Ti2GaSi in Pmc21, (010) surface, 10.2 Å film by GGA-PBE => work function 4.23 eV
CaCO, (100)-oriented film, around 9 Å in thickness by GGA-PBE => mean density of states in a window of roughly ±0.2 eV centred on EF 0.550 states/eV per atom
KSbS₂(001) surface in C2/c, monoclinic, 5.9 Å slab by HSE06@PBE => calculated minimum vertical band gap 2.214 eV [experiment: bulk KSbS2 (C2/c): band gap = 1.67 eV (polycrystal, 300 K, database entry flagged as not calculated)]
Au₃AsS₃ in R3c, rhombohedral by GGA-PBEsol => calculated density 8.771 g/cm³, mean nearest-neighbour distance 2.308 Å, lattice parameter a 10.55 Å, c-axis length 8.976 Å, As–neighbour distance averaged over the 3 closest atoms 2.347 Å
In3GaSbP3 in R3m, Sn substituting for Ga, 1 in 4 by MACE-MPA-0 (machine-learned potential) => substitution energy 0.81 eV
HfSe₂ in P6₃/mmc, hexagonal by PET-MAD-S 1.6 (machine-learned potential) (remark: doubtful: it includes the strain energy of another functional's geometry) => E_form -1.33 eV/atom
Sc5In3N8 in Cmm2 by AM05 (remark: doubtful: it includes the strain energy of another functional's geometry) => E_form -1.11 eV/atom
Ga₂Al₆PAs₇ in Cm, monoclinic by GFN1-xTB (tight binding) => cell volume per atom 22.1 A^3/atom
WNbO₄(100) surface in Cmmm, orthorhombic, 7.0 Å slab by r²SCAN => surface energy σ 1.52 J m-2
Sb₄SeTe₅ in C2/m, monoclinic by GGA-PBE => lattice parameter a 21.15 Å, b lattice parameter 4.284 Å, c-axis length 7.418 Å, calculated density 5.991 g/cm³, mean nearest-neighbour distance 3.030 Å, angle β between the conventional lattice vectors a and c 96.72 degrees
GeSSe in P3m1, trigonal, 2D sheet, 1-layer by r2SCAN+D3(BJ) (remark: doubtful) => ionization energy 5.94 eV
alpha-cristobalite GeO2 in P41212, (001) surface, 7.3 Å film by PW91 (remark: doubtful: it includes the strain energy of another functional's geometry) => surface energy σ 1.39 J m-2
monoclinic Ga₂O₃(100) surface, 6.1 Å slab by PW91 (remark: doubtful: it includes the strain energy of another functional's geometry) => surface energy σ 0.44 J m-2
L12 Ni3Fe in Pm-3m by vdW-DF-cx => mean density of states in a window of roughly ±0.2 eV centred on EF 0.751 states/eV per atom, spin polarisation of the electronic states near the Fermi level -59.51 %, highest spin magnetic moment among all atomic sites 2.916 μB [experiment: ordered moment = 2.97 μB (Cu3Au type, for Fe, ordered, neutron diffraction)]
HfTa4C5 in C2/m, neutral C vacancy (next to 6 Ta), 30-atom cell, from the pure elements by SevenNet-l3i5 (machine-learned potential) => ΔEf 0.76 eV
InGaAs2 in P1, neutral In-on-Ga antisite (site 1 of 3), 24-atom cell by PBE+D3(BJ) => calculated ε(lowest unoccupied) − ε(highest occupied) 0.052 eV
LuBiAl2O6 in R3, Ge substituting for Bi, 1 in 4 by r²SCAN => net μ_spin per cell 1 μB, highest spin magnetic moment among all atomic sites 0.324 μB
Ir₆Ru in C2/m, monoclinic, neutral iridium vacancy (next to 10 Ir and 2 Ru), Ru-rich environment, 28 atoms per supercell by PW91 (remark: doubtful: it includes the strain energy of another functional's geometry) => ΔEf 1.84 eV
orthorhombic NiTiSi(001) surface in Pnma, orthorhombic, 7.0 Å slab by GGA-PBE => surface energy σ 2.56 J m-2
Ti₃HfC₂N₂ in Pmm2, orthorhombic, neutral hafnium vacancy, 32-atom supercell, referenced to the pure elements by GGA-PBEsol (remark: doubtful) => ΔEf 6.18 eV
Cr₃B₄ in Immm, orthorhombic by GGA-PBE (remark: doubtful: it includes the strain energy of another functional's geometry) => E_form -0.45 eV/atom [experiment: formation enthalpy = -281.2 kJ/mol (orthorhombic, 298 K)]
Sn₇GaGe₈ in P-4m2, tetragonal, long dopant–dopant distance by GFN1-xTB (tight binding) => pair interaction energy (negative = attractive) 0.276 eV
β-Si₃N₄(0001) surface, 7.3 Å slab by HSE06@PBE => electron affinity 3.41 eV [experiment: Si3N4 (amorphous): electron affinity = 2 eV]
AgInSe2 in P4/nmm, (100) surface, 3.9 Å film by GGA-PBEsol => work function 4.37 eV
Sn₃CGe₂(11-20) surface in P3m1, trigonal, 6.2 Å slab by r²SCAN => surface energy σ 0.47 J m-2
Al₂Lu₅LaO₁₂ in Cm, monoclinic by GGA-PBEsol (remark: doubtful) => directionally averaged hole effective mass (harmonic mean) 2.085 m_0
hexagonal CdTe(11-20) surface, 9.3 Å slab by revPBE+D3(BJ) => electron affinity 3.26 eV [experiment: CdTe (cubic, F-43m): electron affinity = 4.28 eV]
Zr2S2SeTe in Pm by MACE-MPA-0 (machine-learned potential) (remark: doubtful: it includes the strain energy of another functional's geometry) => E_form -1.30 eV/atom
BiSbSe₂Te in Cm, monoclinic, sulfur on the selenium site (site 1 of 4), 1 out of 12 by rev-vdW-DF2 => substitution energy -0.06 eV
Hg₅SeTe₄(010) surface in Cm, monoclinic, 4.6 Å slab by GGA-PBEsol => calculated minimum vertical band gap 1.244 eV
CdMgCl₂Br₂ in Cm, monoclinic, 2D sheet, 2-layer-thick film by HSE06 => calculated minimum vertical band gap 4.868 eV
AlBAs2 in R3m by SevenNet-l3i5 (machine-learned potential) => cell volume per atom 18.9 A^3/atom